According to MACE-MPA-0 (machine-learned potential), BaAcGaO4 [I4mm] (remark: without LO-TO splitting) has a top optical phonon of 504 cm⁻¹. According to r²SCAN, orthorhombic Y3GaSe2 [Immm] (+2% equibiaxial strain in (001), other strain components zero) (remark: without LO-TO splitting) has a top optical phonon of 199 cm⁻¹. In the lab, BaO (Fm-3m) shows a highest zone-centre phonon of 146 cm⁻¹ (infrared TO mode). At the vdW-DF2 level, BaO [P63/mmc] (remark: without LO-TO splitting) shows a top optical phonon of 270 cm⁻¹. At the rVV10 level, trigonal TiSSe [P-3m1] (remark: without LO-TO splitting) shows a top optical phonon of 348 cm⁻¹. At the MEAM (force field) level, cubic Pt7Ni [Fm-3m] (+2% equibiaxial strain in (001), other strain components zero) (remark: without LO-TO splitting) shows a top optical phonon of 181 cm⁻¹. At the r²SCAN level, monoclinic OsRuFe2P8 [C2/m] (remark: without LO-TO splitting) shows a top optical phonon of 505 cm⁻¹. According to r²SCAN, BaIr2Cu [R3m] (remark: without LO-TO splitting) has a top optical phonon of 223 cm⁻¹. According to HSE, orthorhombic CaLaCoCu [Amm2] (remark: without LO-TO splitting) has a top optical phonon of 183 cm⁻¹. At the r²SCAN level, trigonal Ba3Zr2PbO9 [P-3m1] ((0001) plane strained biaxially by -0.75%) (remark: without LO-TO splitting) shows a top optical phonon of 786 cm⁻¹. At the r²SCAN level, tetragonal SrLaRh2N2 [P-4m2] (remark: without LO-TO splitting) shows a top optical phonon of 780 cm⁻¹. At the PET-OMat-S (machine-learned potential) level, Cr6ZnSi [P4/mmm] (remark: without LO-TO splitting) shows a top optical phonon of 358 cm⁻¹. At the r2SCAN+D3(BJ) level, rhombohedral Bi2Sb2S3Te3 [R-3m] (+2.25% shear, axes [1-100] and [0001]) (remark: without LO-TO splitting) shows a top optical phonon of 244 cm⁻¹. According to r²SCAN, tetragonal SrGaAlTe4 [P4/nbm] (remark: without LO-TO splitting) has a top optical phonon of 340 cm⁻¹. According to GGA-PBEsol, rhombohedral CdPb3S3Se [R3m] (remark: without LO-TO splitting) has a top optical phonon of 235 cm⁻¹. According to MACE-MPA-0 (machine-learned potential), cubic Mg4SnGeO8 [F-43m] (remark: without LO-TO splitting) has a top optical phonon of 727 cm⁻¹. At the SevenNet-0 (machine-learned potential) level, tetragonal Ca2Pd [I4/mmm] (remark: without LO-TO splitting) shows a top optical phonon of 181 cm⁻¹.